Simulation summary

crystal	symmetry	case	expt.	method	remark	result
rhombohedral CaMgGe2Si2	No. 160	-4.5% [1-100] uniaxial strain	-	PBEsol	-	a 3.730 angstrom; c lattice constant 29.82 angstrom; density 3.575 g/cc; mean NN distance 2.570 angstrom; minimum distance from Ge to its nearest neighbors 2.435 angstrom; largest Ge–ligand distance in the first coordination shell 2.470 angstrom
cubic Ba2ZrTiO6	No. 225	-	-	PBEsol	-	mean atomic volume 13.5 Å^3/atom
Ta2W2MoS10	-	two-dimensional crystal	-	vdW-DF-cx	doubtful: it includes the strain energy of another functional's geometry	formation energy from the elements -1.00 eV per atom
Si6Ge3CSn2	P1	+3% biaxial strain in the (010) plane	-	PET-MAD-S 1.6 (machine-learned potential)	-	mean atomic volume 21.6 Å^3/atom
trigonal CrCdSTe	No. 156	-	-	SevenNet-l3i5 (machine-learned potential)	doubtful: it relaxed to a cell whose proportions differ from the given one's by over 8%	mean atomic volume 22.0 Å^3/atom
rhombohedral sodium yttrium fluoride (NaYF4)	No. 166	constrained to the NaScF4 lattice	-	PBEsol	-	low-frequency dielectric constant 6.7
FeRu	P4/mmm	-1% uniaxial strain along [100]	-	PBEsol	doubtful	lowest zone-center optical phonon frequency (negative if imaginary) 165.7 cm^-1
tetragonal Al3Te2S	No. 139	P = 3 GPa	-	r²SCAN+rVV10	-	density of electronic states g(E) within roughly 0.2 eV on either side of the Fermi level 0.365 states/eV per atom
tetragonal GaBAs2	No. 115	-	-	r2SCAN	-	hole eff. mass (directional harmonic avg.) 0.172 mₑ
monoclinic LaScTa2O8	No. 8	-	-	SevenNet-0 (machine-learned potential)	-	Voigt–Reuss–Hill shear modulus 48.16 GPa; Young's modulus E in the Hill approximation 122.2 GPa; ν_VRH 0.269; polycrystalline longitudinal sound velocity 4.761 km s⁻¹; aggregate shear-wave velocity V_S 2.678 km s⁻¹; elastic Debye temperature θ_D 369.1 K
GeSc2Se4	-	two-dimensional crystal, biaxial strain ε_∥ = +1.5%	-	HSE06	-	computed min. direct gap 1.039 eV
trigonal CrMnPAs	No. 156	-	-	PET-OMat-S (machine-learned potential)	-	formation energy from the elements -0.32 eV per atom
tetragonal GaAlWO6	No. 113	-	-	PET-MAD-S 1.6 (machine-learned potential)	-	lowest zone-center optical phonon frequency (negative if imaginary) 71.20 cm^-1
Sr2Fe2Ni5F18	P-1	-	-	PBE+U	-	formation energy from the elements -2.79 eV per atom
rhombohedral BaSc2TiO6	No. 155	-	-	PBE	-	mean atomic volume 13.5 Å^3/atom
tetragonal Pb3S2Se	No. 139	+2.4% biaxial strain parallel to (001)	-	PBE	-	lowest zone-center optical phonon frequency (negative if imaginary) -67.66 cm^-1
rhombohedral CdZn4S4Te	No. 160	-2% biaxial strain parallel to (0001)	-	PET-OMAD-S (machine-learned potential)	-	energy difference ΔE with respect to the unstrained lattice 6.616 meV atom⁻¹; mean biaxial stress (tension positive) -2.505 GPa
orthorhombic MgCo3Ni3Sn6	No. 35	-0.8% biaxial strain parallel to (001)	-	PBEsol	-	largest Ni–ligand distance in the first coordination shell 2.712 angstrom; strain component in the direction normal to (001) 0.443 %
orthorhombic Mo3ReS8	No. 25	-	-	PBE+D3(BJ)	-	largest S–ligand distance in the first coordination shell 2.440 angstrom
platinum ditelluride (PtTe2)	-	two-dimensional crystal	-	HSE06@PBE	-	computed min. direct gap 1.440 eV
monoclinic yttrium niobate (YNbO4)	No. 13	-1% biaxial strain parallel to (010)	YNbO4 (C2/c): optical gap 4.4 eV (at an unstated temperature, from Tauc plots of transmittance, on a single crystal)	r2SCAN	-	computed VBM–CBM gap 3.84 eV
orthorhombic NiCu	No. 65	-	-	LAK	doubtful: it includes the strain energy of another functional's geometry	formation energy from the elements 0.16 eV per atom
GeSn3O4	P4mm	on the lattice of CdSn3O4	-	r2SCAN	-	computed min. direct gap 1.645 eV
tetragonal In2AlAs3	No. 119	-3% [110] uniaxial strain	-	r2SCAN	-	lowest zone-center optical phonon frequency (negative if imaginary) 51.98 cm^-1
orthorhombic ordered Si0.5Ge0.5	No. 51	-	-	PBEsol	-	lowest zone-center optical phonon frequency (negative if imaginary) 91.87 cm^-1
rock-salt ZrN	Fm-3m	+2% uniaxial strain along [111]	-	PET-OMat-S (machine-learned potential)	-	energy difference ΔE with respect to the unstrained lattice 3.928 meV atom⁻¹; uniaxial stress σ (positive in tension) 5.248 GPa
cubic CuAu3	No. 221	-	-	PET-OMat-S (machine-learned potential)	-	lowest zone-center optical phonon frequency (negative if imaginary) 75.33 cm^-1
monoclinic ZrVSe4	No. 7	-	-	SCAN	doubtful: it includes the strain energy of another functional's geometry	formation energy from the elements -0.98 eV per atom
monoclinic Mg5HgO6	No. 12	-	-	PBE	-	average distance from the Hg site to its 6 nearest neighbors 2.372 angstrom
monoclinic ordered PdTe0.5Se1.5	No. 4	+0.8% biaxial strain parallel to (010)	-	PBEsol	-	mean atomic volume 20.6 Å^3/atom
cubic zinc telluride (ZnTe)	No. 216	+1% biaxial strain parallel to (111)	unstrained ZnTe (F-43m): volume 28.22 Å³/atom (diffraction)	LDA	-	mean atomic volume 27.0 Å^3/atom
cubic Cs3ScBr6	No. 225	-	-	PBEsol	-	mean atomic volume 41.9 Å^3/atom